Simulation summary

Task: estimate the DFT-PBEsol result for ordered GaP0.5As0.5 (R3m, No. 160) (lattice parameters set to In2PAs values).
Answer: lowest optical phonon at the zone centre (negative if imaginary) 54.18 cm⁻¹

Task: estimate the DFT-PBE result for VAg3 (Pm-3m, No. 221) (uniaxially strained by +0.5% along [111]).
Answer: volume 17.7 Å³ per atom

Task: estimate the DFT-PBEsol result for SnPb2SeTe2 (P-3m1, No. 164) (uniaxially strained by +1.2% along [11-20]).
Answer: energy relative to the unstrained cell 0.731 meV/atom and uniaxial stress, positive in tension 0.638 GPa

Task: estimate the MACE-MPA-0+D3(BJ) (machine-learned potential) result for PbSi2N4 (Imma, No. 74).
Answer: shear modulus (Hill average) 128.6 GPa, Young's modulus (Hill average) 325.4 GPa, Poisson's ratio (Hill average) 0.265, longitudinal speed of sound in a polycrystal 7.489 km/s, transverse speed of sound in a polycrystal 4.232 km/s and elastic Debye temperature 638.9 K

Q: What does DFT-PBE give for NbZrO4 (P-4m2, No. 115) (-1% biaxial strain parallel to (110))?
A: The strain normal to the (110) plane is 0.559 %.

Q: What does DFT-r2SCAN give for NaInSnO4 (Pmc21, No. 26) (lattice parameters set to CuInSnO4 values)?
A: The mean distance to the nearest neighbour is 2.104 Å and the mean distance from the Na site to its 3 nearest neighbours is 2.222 Å.

Q: What does PET-OMAD-S (machine-learned potential) give for Cd2Ge2N3Cl3 (R3, No. 146)?
A: The volume is 16.5 Å³ per atom.

Task: estimate the MACE-MPA-0 (machine-learned potential) result for CdSnO2 (P4mm, No. 99) (remark: doubtful: it includes the strain energy of another functional's geometry).
Answer: formation energy -1.11 eV per atom

Task: estimate the HSE06@PBE result for Cd2STe (P-4m2) (+0.5% biaxial strain in the (110) plane).
Answer: calculated smallest direct gap 1.106 eV

Q: What does DFT-r2SCAN give for Nb3Co (Pm-3n, No. 223)?
A: The density of states within about 0.2 eV of the Fermi level is 0.730 states/eV per atom.

Q: What does PET-OMat-S (machine-learned potential) give for PbGeSi4N8 (I-4, No. 82)?
A: The lowest optical phonon at the zone centre (negative if imaginary) is 121.3 cm⁻¹.

Q: What does PBE0@PBE give for ZrSn3S8 (C2/m, No. 12) (remark: doubtful: the k-points may have missed a band edge, or a crossing of bands)?
A: The calculated band gap is 1.57 eV.

Task: estimate the PBE+D3(BJ) result for ScBN2 (Cm).
Answer: formation energy -0.78 eV per atom

Task: estimate the DFT-r2SCAN result for SbScAl2O6 (R3, No. 146) (remark: doubtful: it includes the strain energy of another functional's geometry).
Answer: formation energy -2.87 eV per atom

Q: What does PBE+D3(BJ) give for SbGaSe2Te (Cm, No. 8)?
A: The lattice constant a is 18.74 Å, the lattice constant b is 3.943 Å, the lattice constant c is 6.905 Å, the density is 6.255 g/cm³, the mean distance to the nearest neighbour is 2.722 Å and the β of the conventional cell is 96.83 °.

Q: What does PBEsol+D3(BJ) give for ordered Na0.5Li0.5Te (P63/mmc, No. 194) (-1.5% biaxial strain parallel to (0001))?
A: The calculated band gap is 0.00 eV.

When BP (F-43m) is measured, the formation enthalpy is -115.5 kJ/mol (298 K, fluorine combustion calorimetry).
Task: estimate the DFT-PBEsol result for BP (boron phosphide) (P-6m2, No. 187).
Answer: formation energy 0.78 eV per atom

Q: What does vdW-DF-cx give for Li2TaNbO6 (R3) (-2.25% biaxial strain in the (11-20) plane, other dimensions held) (remark: doubtful)?
A: The hole mass (harmonic mean over directions) is 2.241 m_e.

Q: What does PET-OMAD-S (machine-learned potential) give for Ta2CS (R-3m, No. 166) (-3.6% biaxial strain parallel to (10-10)) (remark: without LO-TO splitting)?
A: The highest zone-center phonon frequency is 715 cm⁻¹.

In experiments on ZnSe (P63mc), the density is 5.28 g/cm³ (wurtzite) and a = 3.98, c = 6.53 Å (wurtzite).
Task: estimate the PBE+D3(BJ) result for wurtzite ZnSe (P63mc).
Answer: density 5.309 g/cm³, mean distance to the nearest neighbour 2.447 Å, lattice constant a 3.987 Å, lattice constant c 6.560 Å and shortest distance from Zn to another atom 2.447 Å

Q: What does PBE+U give for NaBaCoF6 (Cc, No. 9)?
A: The largest spin moment on one atom is 3.270 μB.

Experimentally, Si3N4 (P63/m) has a formation enthalpy of -828 kJ/mol (powder, 298.15 K, fluorine combustion calorimetry).
Task: estimate the PBE+D4 result for beta-Si3N4 (P63/m) (remark: doubtful: it includes the strain energy of another functional's geometry).
Answer: formation energy -1.24 eV per atom

Task: estimate the DFT-PBE result for Fe6AgP4 (P-6m2, No. 187).
Answer: lattice constant a 6.653 Å and lattice constant c 3.336 Å

Task: estimate the GFN1-xTB (tight binding) result for FeB3N4 (P-6m2, No. 187) (remark: without LO-TO splitting).
Answer: highest zone-center phonon frequency 1479 cm⁻¹

Q: What does DFT-r2SCAN give for SnS (P63/mmc)?
A: The density of states within about 0.2 eV of the Fermi level is 0.171 states/eV per atom and the mean Fermi velocity is 6.418 10⁵ m/s.

Q: What does PET-OMat-S (machine-learned potential) give for ordered PbZnS1.5Te0.5 (P3m1, No. 156)?
A: The volume is 29.0 Å³ per atom.

Experiment gives ThO2 (Fm-3m) an electronic permittivity of 4.7 (295 K, infrared ellipsometry) and a refractive index of 2.2 (thorianite, at 589 nm).
Task: estimate the PBEsol+D3(BJ)-ATM result for ThO2 (Fm-3m).
Answer: lowest optical phonon at the zone centre (negative if imaginary) 291.2 cm⁻¹, mean electronic relative permittivity 4.914, long-wavelength refractive index (mean over directions) 2.217 and birefringence (extraordinary less ordinary index) 0.000

Q: What does DFT-PBE give for Ca4InBi (P4mm, No. 99)?
A: The volume is 34.3 Å³ per atom.

Task: estimate the PBE+D3(BJ) result for ordered W0.5Mo0.5SeTe (P-6m2, No. 187) (-1.5% biaxial strain parallel to (0001)) (remark: doubtful).
Answer: mean electronic relative permittivity 17.01

Q: What does LAK give for a sheet of NaBiCl4 (+2% biaxial strain in its plane)?
A: The ionization potential is 7.89 eV.

Task: estimate the DFT-r2SCAN result for Ni2HfTiO6 (R3) (+0.8% biaxial strain in the (0001) plane).
Answer: largest spin moment on one atom 1.665 μB

Q: What does DFT-PBE give for Al3B5N8 (C2, No. 5)?
A: The volume is 9.0 Å³ per atom.